SnAg$_2$MgTe$_4$ in I-4, No. 82; HSE06; lowest optical phonon at the zone centre (negative if imaginary) 30.83 cm⁻¹
Al$_3$Ru$_2$ in I4/mmm, No. 139, (110) in-plane biaxial strain of -4.5%; r2SCAN (remark: without LO-TO splitting); top optical phonon 474 cm⁻¹
Fr2AgAsCl6 in Fm-3m, +2.4% biaxial strain in the (001) plane; r2SCAN; density 4.697 g/cm³; mean distance to the nearest neighbour 2.776 Å; shortest distance from Ag to its first shell of neighbours 2.619 Å; longest distance from Ag to its first shell of neighbours 2.846 Å; strain normal to the (001) plane -2.130 %
Al5P4Sb in R3m; PBEsol; elastic constant C33 151.6 GPa; elastic constant C44 34.20 GPa; Poisson's ratio (Hill average) 0.288; Vickers hardness (empirical estimate) 5.675 GPa; longitudinal speed of sound in a polycrystal 6.635 km/s; transverse speed of sound in a polycrystal 3.618 km/s
In$_2$Ba$_3$As$_3$P in C2, No. 5; PBEsol+D3(BJ); calculated smallest direct gap 0.745 eV
AuAlSe2 in P42/m; LDA; bulk modulus 21 GPa
HfSr$_2$O$_4$ in Pbam, No. 55; PBEsol; lowest optical phonon at the zone centre (negative if imaginary) 59.94 cm⁻¹
rhombohedral Bi$_2$Te$_3$ in R-3m, No. 166, -3.6% axial strain in the [1-100] direction; r2SCAN+D3(BJ); calculated band gap 0.7 eV [measured: unstrained Bi2Te3 (R-3m): band gap = 0.15 eV (0 K)]
ZnCd$_3$Mg$_2$S$_6$ in C222, No. 21; r2SCAN; mean electron mass 0.21 electron masses
MgSc2CAs in P4/mmm; r2SCAN; lowest optical phonon at the zone centre (negative if imaginary) 101.1 cm⁻¹
Sc5Y3N8 in P4mm; HSE06; volume 13 Å³ per atom
CdMg$_2$BeTe$_4$ in Cm, No. 8; PBEsol; volume 30 Å³ per atom
BiZnK$_4$Sb in R3m, No. 160; SCAN0; calculated band gap 1.9 eV
KRbP$_2$F$_8$ in C2, No. 5, in the RbKAs$_2$F$_8$ lattice; PBEsol; lowest optical phonon at the zone centre (negative if imaginary) 30.79 cm⁻¹; mean electronic relative permittivity 2.078; long-wavelength refractive index (mean over directions) 1.442
Zn$_3$AuCa in I4mm, No. 107; PET-OMat-S (machine-learned potential); bulk modulus 59 GPa
ZrTe$_2$ in P2$_1$/m, No. 11; HISS; calculated smallest direct gap 1.292 eV
NbTiB$_2$ in Pm, No. 6; r2SCAN+SOC; volume 11 Å³ per atom
PtPdK$_4$S$_4$ in Cm, No. 8; r2SCAN+D3(BJ)-ATM (remark: doubtful: it includes the strain energy of another functional's geometry); energy of formation -1.1 eV per atom
HfCu$_2$BaS$_4$ in I222, No. 23, +2.4% axial strain in the [100] direction; r2SCAN; lowest optical phonon at the zone centre (negative if imaginary) 24.34 cm⁻¹; mean electronic relative permittivity 5.851; long-wavelength refractive index (mean over directions) 2.419
Li$_2$CsSb in Fm-3m, No. 225; LDA; hole mass (harmonic mean over directions) 0.206 m_e
1T-PtS$_2$, at a pressure of 6 GPa; SCAN+rVV10; volume 16 Å³ per atom [measured: PtS2 (P-3m1) at ambient pressure: volume = 18.26 Å³/atom (diffraction)]
K2TlPO4 in I-42m; HSE06; calculated smallest direct gap 4.740 eV
CaTlCsBrI$_3$ in Imm2, No. 44; PBEsol; mean electron mass 0.80 electron masses
NbLa$_2$AsO$_8$ in I-4m2, No. 119, (100) in-plane biaxial strain of +2%; BEEF-vdW; volume 17 Å³ per atom